Formula & Space group & System & lab value & Method & Remark & Result \\
\hline
Nb$_{3}$SnTe$_{6}$ & P6$_{3}$22 & - & - & BEEF-vdW & - & mean atomic volume 30.0 Å³ per atom \\
C5H10N2O5 & C2/c & at 0.5 GPa & C5H10N2O5 (C2/c): a = 18.725, b = 6.512, c = 6.421 Å (150 K, X-ray diffraction, on the paper's own axes) & rVV10 & - & lattice parameter a 18.83 Å; lattice parameter b 6.414 Å; lattice constant c 6.126 Å; D$_{calc}$ 1.599 g/cc; ⟨d$_{NN}$⟩ 1.109 Å; shortest center-to-vertex distance in the N coordination polyhedron 1.021 Å \\
Ti$_{4}$SnC$_{2}$Se & P-6m2 & at 20 GPa & - & rev-vdW-DF2 & - & electronic DOS in a window of about ±0.2 eV centered on the Fermi energy 0.391 states/eV per atom \\
CdI2-type SiS$_{2}$ & P-3m1 & at 2 GPa & - & M06-2X & - & calculated band gap 4.38 eV \\
YFeCd$_{5}$ & P4/mmm & under biaxial strain of -1.6% in the (110) plane & - & HSE12 & not the ground state & electronic DOS in a window of about ±0.4 eV centered on the Fermi energy 0.401 states/eV per atom; maximum local spin moment 3.181 μ_B \\
LiCrS2 & C2/m & at 3 GPa & LiCrS2 (ordered NiAs type, P-3m1) at ambient pressure: density 3.26 g/cm³ (X-ray density, X-ray diffraction) & DFT (PBEsol) & - & lattice parameter a 5.753 Å; lattice parameter b 3.412 Å; lattice constant c 5.882 Å; D$_{calc}$ 3.540 g/cc; ⟨d$_{NN}$⟩ 2.397 Å; shortest center-to-vertex distance in the Li coordination polyhedron 2.500 Å \\
CuVF$_{6}$ & R-3 & - & - & B3PW91 & - & calculated band gap 1.33 eV \\
W3CrO12 & Cm & - & - & DFT (LDA) & - & mean atomic volume 13.3 Å³ per atom \\
CdZnSnO$_{4}$ & Pmma & -1% [001] uniaxial strain & - & optB88-vdW & - & electron effective mass m* 0.16 mₑ \\
Cd$_{2}$GeO$_{4}$ & I-42d & - & - & DFT (PBEsol) & - & Debye temperature from elastic constants 236.3 K \\
LaAuO$_{3}$ & Ama2 & - & - & DFT (PBEsol) & - & Debye temperature from elastic constants 327.0 K; m$_{h}$* (harmonic average over directions) 1.659 mₑ \\
CoPt$_{7}$ & I4/mmm & under biaxial strain of +1.6% in the (001) plane & - & SOGGA & - & mean atomic volume 14.6 Å³ per atom \\
Hf$_{5}$CrN$_{6}$ & C2/m & - & - & DFT (PBEsol) & not the ground state & D$_{calc}$ 12.94 g/cc; ⟨d$_{NN}$⟩ 2.187 Å; lattice parameter a 5.452 Å; lattice parameter b 9.450 Å; lattice constant c 5.442 Å; interaxial angle β in the conventional cell 109.7 deg \\
ZnNi3S4 & P-43m & - & - & WC & - & Voigt-Reuss-Hill Poisson ratio ν$_{VRH}$ 0.306; polycrystalline longitudinal sound velocity 4.263 km s⁻¹; v$_{t}$ (polycrystal) 2.254 km s⁻¹; Debye temperature from elastic constants 299.2 K \\
LaNi$_{2}$S$_{4}$ & I4$_{1}$/a & - & - & rMS-RPBEl & doubtful: it includes the strain energy of another functional's geometry & heat of formation -0.82 eV atom⁻¹ \\
C$_{4}$H$_{14}$I$_{2}$CoN$_{2}$O$_{6}$ & P2$_{1}$/c & - & - & DFT (PBEsol) & - & total magnetic moment per atom 0.10 μB/atom \\